formula  space group  case  theory  remark  result  experiment
CaCu2Ga  Pnma  (211) surface  DFT-r2SCAN  -  vacuum work function 3.70 eV  -
Ir$_{3}$Os$_{3}$SrBa$_{2}$B$_{6}$  Cmme, No. 67  -  Meep, on r2SCAN  -  extinction ratio of the wire-grid polariser at a wavelength of 248 nm 42.6 dB; WGP transmittance at 248 nm 43 %  -
CsIO$_{3}$ (cesium iodate)  R3m, No. 160  -  r2SCAN+rVV10  -  computed energy band gap 3.31 eV  band gap = 4.2 eV (powder)
AlCd$_{2}$KTe$_{4}$  I$\bar{4}$2m, No. 121  -  r2SCAN+rVV10  -  atomic volume 34.2 A^3/atom  -
(210)-oriented CsCl-type cobalt aluminide surface  -  -  DFT-r2SCAN  -  vacuum work function 4.33 eV  -
NbScYN$_{3}$  P3m1, No. 156  -  DFT-r2SCAN  -  ΔH$_{f}$ -1.76 eV per atom  -
V$_{2}$TaO$_{6}$  P1, No. 1  -  r2SCAN+U  -  maximum local magnetic moment 1.46 Bohr magnetons; spontaneous magnetization 0.00 T; E(lowest non-FM order) − E(FM) -2 meV per magnetic atom  -
NH4Ga4F12  P3m1  (11-21) surface  DFT-r2SCAN  perhaps lowered by a distortion  surface energy 0.25 J/m²  -
CaBaSi  F$\bar{4}$3m, No. 216  temperature: 300  Boltzmann equation in PET-MAD, on a structure that the potential relaxed and DFT didn't  -  coherence fraction κ$_{C}$/κ$_{L}$ at room temperature (MLIP, BTE) 3.22 %; fractional four-phonon scattering rate Γ$_{4}$/Γ$_{tot}$ of heat-carrying phonons at room temperature from the Boltzmann transport equation (BTE) using an ML interatomic potential 18.9 %; mean free path above which phonons carry half of the heat at room temperature (Boltzmann transport, machine-learned potential) 75.7 nm; lattice thermal conductivity along the a axis at room temperature from the Boltzmann transport equation with a machine learning interatomic potential 3.76 W m⁻¹ K⁻¹; BTE-calculated LTC along the b axis at room temperature using a machine-learning force field (MLFF) 3.76 W m⁻¹ K⁻¹; lattice contribution to the c-axis thermal conductivity at room temperature from Boltzmann transport theory with a machine learning potential (MLP) 3.76 W m⁻¹ K⁻¹  -
ZnThSiO  P4/nmm, No. 129  -  DFT-HSE06  with spin-orbit coupling  energy relative to competing phases 42 meV atom⁻¹  -
Ir$_{2}$Tb$_{2}$Li  Immm, No. 71  -  r2SCAN+rVV10  -  mass per unit volume 12.06 g/cm^3; energy relative to competing phases -1 meV atom⁻¹; density of states at the Fermi level 0.37 per eV per atom  -
As$_{2}$Te$_{2}$Se  R$\bar{3}$m, No. 166  -  r2SCAN+rVV10  -  mass per unit volume 6.03 g/cm^3; energy relative to competing phases 2 meV atom⁻¹; E$_{coh}$ 2.82 eV per atom  -
ordered Fe$_{7}$Ga$_{0.5}$Al$_{0.5}$  Cmmm, No. 65  -  DFT-r2SCAN  -  net magnetization 2.25 μ_B/atom  -
NiYbSi$_{2}$  Cmcm, No. 63  -  DFT-r2SCAN  -  300 K resistivity of 8-nm-wide square nanowires calculated with the r²SCAN functional 27.0 micro-ohm cm  -
Pb$_{4}$CaTe$_{5}$  I4/m, No. 87  temperature: 600, bands: hse06, carriers: holes, doping: 19  phonons at Γ and the response to a field (r2SCAN+rVV10)  -  zero-frequency dielectric constant ε(0) given to AMSET 97.5; effective energy of the polar optical phonons 15 meV  -
Be2GaO2(BO3)  Imma  -  DFT-r2SCAN  -  ion-clamped dielectric constant 3.24; minimum optical phonon frequency at q = 0 91 1/cm; top of the phonon spectrum at Γ with the LO–TO correction applied 1453 1/cm  -